DFT results

At the v2-sregTM level, CoIr3Ti2 [No. 31] shows a calculated band gap E_g of 0.00 eV.
According to hybrid DFT (HSE06), the (100) facet of O8Rb [No. 12] (film thickness 7.0 Å) has a calculated band gap E_g of 0.00 eV.
According to r2SCAN50, AsH4K4P3 [No. 1] has a calculated band gap E_g of 4.82 eV.
According to DFT-LDA, the (100) surface of Hf3Zr2Mn [Cmmm] (9.7 Å film) has a calculated band gap E_g of 0.00 eV.
At the SCAN+rVV10 level, the (100) facet of ordered In0.75Al0.25Sb [No. 12] (film thickness 21.0 Å) shows a calculated band gap E_g of 0.00 eV.
At the hybrid DFT (HSE06) level, silver gallium ditelluride [No. 31] shows a calculated band gap E_g of 0.00 eV. Experimentally, AgGaTe2 (I-42d) has a band gap of 1.15 eV.
At the HLE16 level, the (010) facet of Mg2RaS3 [No. 71] (film thickness 10.4 Å) shows a calculated band gap E_g of 3.47 eV.
At the hybrid DFT (HSE06) level, the (110) facet of AgInLaMg [No. 216] (film thickness 10.3 Å) shows a calculated band gap E_g of 0.00 eV.
According to optB88-vdW, ordered Ta0.5Nb0.5C [No. 141] has a calculated band gap E_g of 0.00 eV.
At the mBEEF level, W6Mo [Fmmm] shows a calculated band gap E_g of 0.00 eV.
At the hybrid DFT (HSE06) level, the (11-20) facet of BiC2Y4Zn [No. 187] (film thickness 5.4 Å) shows a calculated band gap E_g of 0.00 eV.
According to HISS, a two-dimensional structure of AsS6Sb3 [No. 26] (N = 2 layers) has a calculated band gap E_g of 1.62 eV.
At the GW (G0W0@HSE06) level, C2LiNa3O6 [No. 187] shows a calculated band gap E_g of 6.43 eV.
At the DFT (r2SCAN) level, the (010) facet of CdMgSSe [No. 26] (film thickness 21.5 Å) shows a calculated band gap E_g of 2.21 eV.
According to WC, BaHCl2 [P2/m] has a calculated band gap E_g of 5.42 eV.
According to hybrid DFT (HSE06), Ge3MoPd2 [No. 26] has a calculated band gap E_g of 0.00 eV.